DFT results

[HSE12] MnNi5P (space group P4/mmm): calculated band gap = 0.00 eV
[r2SCAN50] Ba5Ta4O15 (space group P-3m1), -0.8% strain applied along the [1-100] axis: calculated band gap = 7.94 eV [observed: unstrained Ba5Ta4O15 (P-3m1): band gap = 3.98 eV (powder, UV-vis diffuse reflectance)]
[HSE06 hybrid DFT] sinoite (Si2N2O), -0.5% strain applied along the [001] axis: calculated band gap = 6.60 eV
[SCAN0] Ba4Li3AgP4 (space group Imm2): calculated band gap = 2.26 eV
[r2SCAN+D3(BJ)-ATM] ScGaZnO4 (space group R3m), (0001) plane strained biaxially by +1.5%, remaining dimensions unchanged: calculated band gap = 2.88 eV
[r2SCAN meta-GGA] Rh3Zn (space group P4/mmm), cell parameters taken from Cu3Zn: calculated band gap = 0.00 eV
[HSE06 hybrid DFT] AlNbO4 (space group F-43m): calculated band gap = 6.62 eV
[r2SCAN+SOC] SnSi4Ge2C (space group Pm), +1% isotropic strain within the (001) plane: calculated band gap = 0.00 eV
[HISS] Ti3MoC2N2 (space group P4mm): calculated band gap = 0.00 eV
[HSE12s] Ca2PdNiZn (space group Imm2), +1.5% isotropic strain within the (001) plane: calculated band gap = 0.00 eV
[rev-vdW-DF2] Rh3CuNi4 (space group P4/mmm): calculated band gap = 0.00 eV
[r2SCAN+D4] SrMg2P2O8 (space group R-3), cell parameters taken from BaMg2P2O8: calculated band gap = 6.07 eV